{"compound": "YbAs", "space_group": "Fm-3m", "method": "BLYP", "shear modulus of a randomly oriented polycrystal [GPa]": 26.6, "polycrystalline Young's modulus E [GPa]": 68.1, "ν (polycrystalline)": 0.279, "C11 [GPa]": 118, "C12 [GPa]": 18.2, "C13 [GPa]": 18.2, "lab value": "C11 250.5 GPa (NaCl structure, single crystal, Brillouin scattering), C12 147.8 GPa (NaCl structure, single crystal, Brillouin scattering)"}
{"compound": "Ba2YInTe5", "space_group": "Cmc21", "method": "B3LYP", "calculated energy gap [eV]": 1.8, "lab value": "band gap 1.36 eV (powder, diffuse reflectance)"}
{"compound": "Cs₂HgSn₃Se₈", "space_group": "P2₁2₁2₁, orthorhombic", "method": "r2SCAN0", "calculated energy gap [eV]": 3.0, "lab value": "band gap 1.96 eV (orthorhombic)"}
{"compound": "kyawthuite (bismuth antimonate)", "method": "HSEsol", "remark": "without LO-TO splitting", "highest optical phonon frequency at Γ [cm-1]": 813, "lab value": "highest zone-centre phonon 783 cm⁻¹ (powder, Raman)"}
{"compound": "EuSe2", "space_group": "I4/mcm", "method": "rev-vdW-DF2", "heat of formation [eV atom⁻¹]": -1.4}
{"compound": "A15 vanadium-gallium", "method": "r2SCAN+rVV10", "heat of formation [eV atom⁻¹]": -0.3}
{"compound": "D019 yttrium trialuminide", "space_group": "P6₃/mmc, hexagonal", "method": "HSEsol", "a [Å]": 6.201, "c [Å]": 4.620, "lab value": "a = 6.276, c = 4.582 Å"}
{"compound": "cubic strontium fluoride", "method": "HSEsol", "ε_∞": 2.14, "lab value": "electronic permittivity 2.08 (square of refractive index, labelled sodium D line)"}
{"compound": "CaB₄O₇ (calcium tetraborate)", "space_group": "P2₁/c, monoclinic", "method": "HSE06+D3", "calculated energy gap [eV]": 7.7}
{"compound": "zinc aluminate spinel", "space_group": "Fd-3m, cubic", "method": "r2SCAN+D3", "remark": "the highest polar mode's", "Γ-point TO mode frequency [cm-1]": 666}
{"compound": "HoVO4", "space_group": "I41/amd", "method": "LAK", "shear modulus of a randomly oriented polycrystal [GPa]": 53.5, "polycrystalline Young's modulus E [GPa]": 143, "ν (polycrystalline)": 0.334, "C11 [GPa]": 253, "C12 [GPa]": 56.4, "C13 [GPa]": 92.9, "lab value": "C11 246.4 GPa"}
{"compound": "hambergite (Be₂(BO₃)(OH))", "method": "PBE+D3", "a [Å]": 4.442, "unit-cell parameter b [Å]": 9.778, "c [Å]": 12.093, "lab value": "a = 4.434, b = 9.754, c = 12.231 Å (diffraction, on the paper's own axes)"}
{"compound": "NiCO3", "space_group": "R-3c", "method": "HSE", "Ni spin moment [μB]": 1.74, "lab value": "ordered moment 1.9 μB (for Ni, at 4.5 K, by neutron diffraction, on a powder)"}
{"compound": "orthorhombic calcium zirconate", "method": "r2SCAN, at 300 K with vibrations", "cell volume per atom [Å^3/atom]": 13, "lab value": "volume 12.87 Å³/atom (diffraction)"}
{"compound": "GaV4S8", "space_group": "F-43m", "method": "LDA", "a [Å]": 9.419, "lab value": "a = 9.665 Å (295 K, synchrotron powder X-ray diffraction)"}
{"compound": "Ba2Cu3O4Cl2", "space_group": "I4/mmm", "method": "vdW-DF2", "Cu spin moment [μB]": 0.45, "lab value": "ordered moment 0.58 μB (for Cu, 5 K, neutron powder diffraction)"}